compound  symmetry  system  method  result  observed
InAlO3  R3c  same cell size and shape as GaAlO3  DFT-PBE  lowest zone-center optical phonon frequency (negative if imaginary) 152.4 cm-1  -
Bi-IV  Cmce  -  DFT-PBE  atomic volume 32.5 Å3/atom  Bi (R-3m): volume = 35.39 Å³/atom (diffraction)
Li9Si4  P63/mmc  -  MACE-MPA-0 (machine-learned potential)  lowest zone-center optical phonon frequency (negative if imaginary) 51.33 cm-1  -
zinc-blende GaAs  F-43m  -0.8% uniaxial strain along [110]  PBE+D3(BJ)  calculated lowest direct bandgap 0.377 eV  unstrained GaAs (zincblende, F-43m): band gap = 1.43 eV
SiO2  C2/c  -0.8% biaxial strain in the (010) plane  MACE-MPA-0 (machine-learned potential)  atomic volume 15.5 Å3/atom  unstrained SiO2 (C2/c): volume = 17.22 Å³/atom (diffraction)
half-Heusler VNiSb  -  -  SevenNet-l3i5 (machine-learned potential)  bulk elastic modulus 124 GPa  -
alpha-Si3N4  P31c  +1.5% biaxial strain in the (0001) plane  PET-OMAD-S+D3(BJ) (machine-learned potential)  atomic volume 10.6 Å3/atom  unstrained Si3N4 (P31c): volume = 10.49 Å³/atom (diffraction)
MgCdZnO3  Cm  -  MACE-MPA-0 (machine-learned potential)  bulk elastic modulus 103 GPa  -
Cd2AsCl  R3m  -  DFT (LDA)  enthalpy of formation -0.35 eV atom⁻¹  -
CaCuO2  P4/mmm  -  DFT-PBEsol  C13 34.44 GPa; C33 191.6 GPa; C44 39.36 GPa; Hill-averaged Poisson ratio 0.275; longitudinal sound velocity v_l (polycrystalline) 6.859 km/s; transverse acoustic velocity v_T in polycrystalline form 3.821 km/s  -
PtNiS2  Pmmm  -3% biaxial strain parallel to (001)  DFT-PBE  calculated band gap 0.00 eV  -
PdCrO2  C2/m  -1.5% biaxial strain parallel to (001)  DFT-PBE  calculated band gap 0.00 eV  unstrained PdCrO2 (R-3m): band gap = 0 eV (a metal, no gap)